Simulation summary

[DFT-r2SCAN] Mg5Zn (space group R32), gallium replacing zinc, on 1 of 8 sublattice sites: lattice constant a = 5.349 Å, c = 15.13 Å, avg. dopant–NN distance (12 neighbors) = 3.096 Å, volume change per atom = 0.202 %
[DFT-r2SCAN] LuB2C2 (space group P4/mbm): lattice constant a = 5.307 Å, c = 3.453 Å, mass per unit volume = 7.535 g/cm³, average nearest-neighbor distance = 1.736 Å, average bond length from Lu to its 16 closest atoms = 2.661 Å; vs experimental value: a = 5.321, c = 3.447 Å (neutron powder diffraction)
[DFT-r2SCAN] LaAg8Zn4 (space group I4/mmm), magnesium replacing silver (12-fold site), 6.25% Mg doping: lattice constant a = 9.439 Å, c = 5.197 Å, avg. dopant–NN distance (12 neighbors) = 2.931 Å, volume change per atom = 0.379 %
[DFT-HSE06] MgAl2TiO6 (space group R3): lattice constant a = 4.909 Å, c = 13.25 Å
[DFT-r2SCAN] H-phase Ti2AlN, gallium replacing aluminum, on 1 of 8 sublattice sites: lattice constant a = 2.979 Å, c = 13.58 Å, avg. dopant–NN distance (12 neighbors) = 2.894 Å, volume change per atom = -0.155 %
[DFT-r2SCAN] Mo2Ga2C (space group P63/mmc), silicon replacing gallium, on 1 of 16 sublattice sites: lattice constant a = 3.047 Å, c = 17.89 Å, avg. dopant–NN distance (10 neighbors) = 2.853 Å, volume change per atom = -0.218 %
[DFT-r2SCAN] BaIr8P4 (space group I4/m): lattice constant a = 10.39 Å, c = 3.960 Å, mass per unit volume = 13.98 g/cm³, average nearest-neighbor distance = 2.360 Å, closest atom–atom distance = 2.221 Å
[rVV10] SeS (space group P1), arsenic replacing selenium (site 1 of 3), on 1 of 12 sublattice sites: lattice constant a = 4.147 Å, unit-cell parameter b = 4.166 Å, c = 9.767 Å, avg. dopant–NN distance (2 neighbors) = 2.455 Å, volume change per atom = -1.385 %
[DFT-r2SCAN] MgCo2Sn (space group P4/mmm): lattice constant a = 4.194 Å, c = 3.146 Å
[DFT-r2SCAN] Zr2Co12P7 (space group P-6): lattice constant a = 8.838 Å, c = 3.545 Å
[DFT-r2SCAN] CdCl2, free-standing 2D crystal: lattice constant a = 3.850 Å, thickness between the outermost atoms = 2.887 Å
[DFT-r2SCAN] Y6AlSb2 (space group P-62m): lattice constant a = 8.239 Å, c = 4.366 Å, mass per unit volume = 5.202 g/cm³, average nearest-neighbor distance = 3.129 Å, closest atom–atom distance = 3.032 Å